Simulation summary

## CsLiPtF6 in P312
r2SCAN meta-GGA results
formation energy: -2.34 eV per atom

## CsRbLi2Te2 in P4mm
SG4 results
formation energy: -1.01 eV per atom

## HfScCu in P4/mmm
HSE06 hybrid DFT results
volume: 19.4 Å³ per atom

## Zr2MoRu in Fm-3m
r2SCAN meta-GGA results
density: 8.838 g/cm³
mean distance to the nearest neighbour: 2.850 Å
lattice constant a: 6.582 Å
mean distance from the Ru site to its 8 nearest neighbours: 2.850 Å

## Au3B2 in R-3c
HSE06 hybrid DFT results
theoretical band gap: 0.00 eV

## MgYAu₂ in P6₃/mmc
vdW-DF results
density of states within about 0.2 eV of the Fermi level: 0.639 states/eV per atom

## orthorhombic BaTiO₃, +2.25% shear deformation between [100] and [001]
r2SCAN meta-GGA results
lowest optical phonon at the zone centre (negative if imaginary): 166.0 cm⁻¹
mean electronic relative permittivity: 5.229
long-wavelength refractive index (mean over directions): 2.287
expt.: unstrained BaTiO3 (P4mm): electronic permittivity = 5.76 (square of refractive index); unstrained BaTiO3 (orthorhombic, Amm2): refractive index = 2.395 (at 589 nm, least principal value)

## Mg₄RhAg in P4/mmm
LAK results
volume: 18.4 Å³ per atom

## SrMgScPt₂ in I-4m2, lattice parameters set to SrMgTiPt₂ values
DFT (PBEsol) results
remark: without LO-TO splitting
highest zone-center phonon frequency: 326 cm⁻¹

## Mg₄SnS₃Se₂ in Imm2
PET-OMAD-S (machine-learned potential) results
lowest optical phonon at the zone centre (negative if imaginary): 71.82 cm⁻¹

## PtPdAgZn in Pmmm
LDA+SOC results
density of states within about 0.2 eV of the Fermi level: 0.430 states/eV per atom
mean Fermi velocity: 5.914 10⁵ m/s

## Na₃ClBr₂ in P-3m1
PBEsol+SOC results
formation energy: -1.73 eV per atom

## In₃GaAl₂P₂As₄ in P1
r²SCAN+SOC results
remark: doubtful: it includes the strain energy of another functional's geometry
energy of mixing from Ga2AlPAs2 and In2AlPAs2 in the Cm structure: 4.858 meV/atom

## NaCl2F in P4/mmm
DFT (PBEsol) results
formation energy: -1.32 eV per atom

## CdPbTeO6 in P312
MACE-MPA-0 (machine-learned potential) results
volume: 14.1 Å³ per atom

## Ta₂NbMo₃C₃ in P3m1
PET-OMat-S (machine-learned potential) results
remark: without LO-TO splitting
highest zone-center phonon frequency: 634 cm⁻¹

## Na₂ThSb₂ in P-3m1
mTASK results
mean electron effective mass: 0.77 electron masses

## Cd₃SnTe₄ in I-42m
r²SCAN+SOC results
volume: 37.9 Å³ per atom

## Mg₂AsP₇ in P1, +2% (001) biaxial strain
PET-MAD-S 1.6 (machine-learned potential) results
lowest optical phonon at the zone centre (negative if imaginary): 99.43 cm⁻¹

## CuPbSb in P2₁3
PBEsol+D3(BJ) results
volume: 21.9 Å³ per atom

## Nb₄TiCN₄ in P-6m2
DFT (PBEsol) results
density of states within about 0.2 eV of the Fermi level: 0.460 states/eV per atom
shear modulus (Hill average): 190.9 GPa
Young's modulus (Hill average): 475.7 GPa
elastic constant C11: 560.3 GPa
elastic constant C12: 198.7 GPa
elastic constant C13: 124.7 GPa
expt.: Nb4TiCN4 (alloy, Fm-3m): Young's modulus = 460 GPa (sound velocity)

## Zr₂Co₂NiPd in C2/m
r2SCAN meta-GGA results
lattice constant a: 8.456 Å
lattice constant b: 4.947 Å
lattice constant c: 4.982 Å
density: 8.928 g/cm³
mean distance to the nearest neighbour: 2.591 Å
β of the conventional cell: 123.8 °

## BaScMg₂In₂ in P-3m1
LAK results
formation energy: -0.35 eV per atom

## TiWCu in P4/nmm
DFT (PBEsol) results
elastic constant C33: 316.1 GPa
elastic constant C44: 86.96 GPa
Drude plasma energy (mean over directions): 4.535 eV
Drude plasma energy (in the basal plane): 4.933 eV
Drude plasma energy (along c): 3.610 eV
resistivity times mean free path, ρλ (mean over directions): 11.20 10⁻¹⁶ Ω m²